DFT results

Crystal & Space group & Method & Average volume per atom [Å³/atom] & measured \\
\hline
defect chalcopyrite cadmium thioaluminate & I-4 & GGA-PBEsol & 22.1 & volume = 22.82 Å³/atom (diffraction) \\
anti-CdI2-type tantalum hemicarbide & - & DFT-LDA & 13.4 & volume = 13.77 Å³/atom (293 K, diffraction) \\
Ru3Ni2 & P4/mmm & SevenNet-0 (machine-learned potential) & 12.8 & - \\
InAlV2O8 & P-3m1 & PBE+U & 13.0 & - \\